Computed values

When Al₂ZrZn₃Ir₆ in Immm, no. 71 (under biaxial strain of +0.75% in the (100) plane) is calculated with r2SCAN, the softest optical mode frequency at q = 0 (negative if unstable) is 87.85 cm^-1.

When Ag2CuAl3 in P3m1 is calculated with PBEsol, the softest optical mode frequency at q = 0 (negative if unstable) is 58.33 cm^-1, the phonon-limited basal-plane resistivity at 300 K is 7.320 micro-ohm cm, the phonon-limited resistivity along the c axis at 300 K is 7.854 micro-ohm cm, the λep is 0.322 and the 300 K electron mean free path is 15.92 nm.

We ran r²SCAN+SOC on V₂Hf₂N₃ in Imm2, no. 44 and found that its E_f is -1.29 eV atom⁻¹.

We ran optB86b-vdW+SOC on Mn2CoAl in F-43m and found that its net spin moment is 1.74 μ_B/atom. Experiment gives it a net moment of 0.482 μB/atom (on a polycrystal).

We ran PBEsol on Sr2TiNbO6 in I4/m (+1% uniaxial strain along [110]) and found that its V/N is 12.4 Å^3/atom.

We ran MN12-SX on Al4PAs3 in P-4m2 and found that its calculated band-gap energy is 2.11 eV.

When double perovskite AgCs₂SbBr₆ is calculated with HSE06, the E_f is -1.23 eV atom⁻¹.

When SnCd₃SeTe₃ in R3m, no. 160 is calculated with r2SCAN, the E_f is -0.43 eV atom⁻¹.

We ran HISS on NiRuMoW in Pmmm, no. 47 and found that its density of states N(E) averaged over approximately EF ± 0.2 eV is 0.377 states/eV per atom and its mean carrier speed at the Fermi energy is 7.274 10⁵ m/s.

When LiNa₅O₆ in Cm, no. 8 is calculated with PBEsol, the average electron effective mass is 0.99 m_e.

When SnInAu in F4̄3m, no. 216 is calculated with SCAN+rVV10, the calculated band-gap energy is 0.00 eV.

We ran r2SCAN on Ga₂Ti₆O in Fm3̄m, no. 225 and found that its E_f is -0.96 eV atom⁻¹.

When Cd₆S₂Se₃Te in P3m1, no. 156 is calculated with r2SCAN, the V/N is 28.7 Å^3/atom.

We ran PET-OMAD-S (machine-learned potential) on CaAu2In in P4/mmm and found that its VRH shear modulus G is 21.46 GPa, its E_Hill is 58.43 GPa, its C11 is 98.37 GPa, its C12 is 45.18 GPa, its C13 is 63.49 GPa and its C33 is 92.52 GPa.

We ran r2SCAN on B₄AsP₃ in P6₃mc, no. 186 and found that its V/N is 12.1 Å^3/atom.

When W₂Y₂O₉ in P1̄, no. 2 is calculated with HSE06, the calculated band-gap energy is 4.44 eV.